Calculated properties

compound, symmetry, case, method, remark, result, measured
ZrPtS4, P2/m, -, DFT-LDA, -, hole effective mass (harmonic mean over directions) 0.504 m_0, -
Mo₂SSe₃, #44, (010)-plane biaxial strain: +2%, r²SCAN, -, hole effective mass (harmonic mean over directions) 0.757 m_0, -
TbAg2Ga, Fm-3m, "-2.4% uniaxial strain along [001], other dimensions held", GGA-PBEsol, -, average nearest-neighbour interatomic distance 2.895 angstrom; shortest Ga nearest-neighbour distance 2.895 angstrom; distance from gallium to the furthest atom in its first coordination sphere 2.895 angstrom, -
CrRe₂, #164, -, GGA-PBE, -, density 16.67 g/cm³; average nearest-neighbour interatomic distance 2.656 angstrom; lattice constant a 2.726 angstrom; c-axis lattice parameter 6.569 angstrom; mean distance between the rhenium site and the 12 closest atoms 2.722 angstrom, -
rutile titanium dioxide, #136, under uniaxial strain of +3% in the [110] direction, GFN1-xTB (tight binding), -, elastic strain energy 5.721 meV per atom; longitudinal stress in uniaxial tension (+) or compression (−) 6.397 GPa, -
body-centered cubic zirconium, -, -, GGA-PBE, -, electronic density of states near the Fermi level (within about 0.2 eV) 1.845 states/eV per atom; average band velocity magnitude at EF 4.063 10⁵ m/s; direction-averaged Drude plasma frequency 6.341 eV; (ρλ)_avg over directions 5.726 10⁻¹⁶ Ω m²; energy with respect to the hexagonal close-packed structure 83.45 meV per atom, -
MoNbS₄, #160, -, PBE+D3(BJ), -, ΔHf -1.08 eV atom⁻¹, -
Pb₂GeSSe₂, #71, -, GGA-PBEsol, -, ΔHf -0.40 eV atom⁻¹, -
Ga₄Pt₁₃Eu₆, #229, -, PBE+U, -, highest spin magnetic moment among all atomic sites 6.690 μB, -
NiGe, P63/mmc, -, GGA-PBEsol, -, volume per atom 13.6 Å³/atom, NiGe (Pnma): volume 13.40 Å³/atom (diffraction)
KGeI3, Pm-3m, -, r²SCAN, -, density 4.043 g/cm³; average nearest-neighbour interatomic distance 3.178 angstrom; lattice constant a 5.870 angstrom; mean distance between the potassium site and the 12 closest atoms 4.151 angstrom, -
Zn₂EuGe₂, #129, -, GGA-PBEsol, doubtful, electronic density of states near the Fermi level (within about 0.2 eV) 0.465 states/eV per atom; spin polarization near the Fermi level 54.34 %, -
SnK₂GeCl₆, #6, -, MS2, doubtful, hole effective mass (harmonic mean over directions) 1.016 m_0, -
BiLi₃Te₄, #121, -, GGA-PBE, -, density 4.601 g/cm³; average nearest-neighbour interatomic distance 2.755 angstrom; lattice constant a 6.583 angstrom; c-axis lattice parameter 12.33 angstrom; mean distance between the bismuth site and the 4 closest atoms 2.888 angstrom, -
HZO, #115, (100)-plane biaxial strain: -3%, r²SCAN, -, calculated E_gap 4.65 eV, -
GeSi₂C₂Sn, #44, (010)-plane biaxial strain: -0.75%, PBE+SOC, -, electronic density of states near the Fermi level (within about 0.2 eV) 0.250 states/eV per atom, -
rubidium aluminate, #227, -, DFT-LDA, -, calculated E_gap 3.12 eV, -
Nb₅Hf₃C₂N₆, #38, -, optB88-vdW, -, electronic density of states near the Fermi level (within about 0.4 eV) 0.335 states/eV per atom, -
AgYLiP₂, #47, -, vdW-DF-cx, -, bulk elastic modulus 81 GPa, -
Co₇Fe, #69, (010)-plane biaxial strain: -1%, GGA-PBE, -, volume per atom 10.9 Å³/atom, -
CuHFCl, #160, "under biaxial strain of +2% in the (0001) plane, other dimensions fixed", r2SCAN+D4, -, elastic strain energy 4.053 meV per atom; average of the two in-plane principal stresses (tension taken as positive) 1.860 GPa, -
C54 TiSi2, Fddd, +0.75% biaxial strain in the (001) plane, PET-OMAD-S (machine-learned potential), -, volume per atom 14.0 Å³/atom, unstrained TiSi2 (Fddd): volume 14.14 Å³/atom (diffraction)
CsRbGe2Cl6, Pm, -0.8% uniaxial strain along [100], GGA-PBEsol, -, elastic strain energy 0.207 meV per atom; longitudinal stress in uniaxial tension (+) or compression (−) -0.127 GPa, -
face-centered cubic platinum, -, -, GGA-PBE, -, volume per atom 15.6 Å³/atom, volume 15.09 Å³/atom (diffraction)
face-centered cubic palladium, -, -, GGA-PBE, -, volume per atom 15.3 Å³/atom, volume 14.71 Å³/atom (diffraction)
In₄P₃As, #38, -, GFN1-xTB (tight binding), -, elastic Debye temperature θD 238.5 K, -
Mn₂LiKO₄, #25, -, SevenNet-0 (machine-learned potential), -, lowest q = 0 optical phonon frequency ν_opt (minus sign if imaginary) -91.45 1/cm, -
tetragonal tungsten disilicide, #139, (001)-plane biaxial strain: +2%, MACE-MPA-0 (machine-learned potential), -, volume per atom 13.9 Å³/atom, unstrained WSi2 (I4/mmm): volume 13.48 Å³/atom (diffraction)
AlGa₂In₃P₆, #8, -, PBE0@PBE, -, calculated E_gap 2.32 eV, -
ZrCuBaO₄, #107, P = 8 GPa, GGA-PBEsol, -, lattice constant a 3.748 angstrom; c-axis lattice parameter 12.61 angstrom; density 6.677 g/cm³; average nearest-neighbour interatomic distance 2.062 angstrom, -
InAl₃P₄, #215, using the Al₃InAs₄ cell parameters, HSE, -, calculated lowest direct bandgap 2.250 eV, -
MoRe₂O₉, #123, under uniaxial strain of -3% in the [110] direction, RPBE, -, electronic density of states near the Fermi level (within about 0.4 eV) 0.174 states/eV per atom, -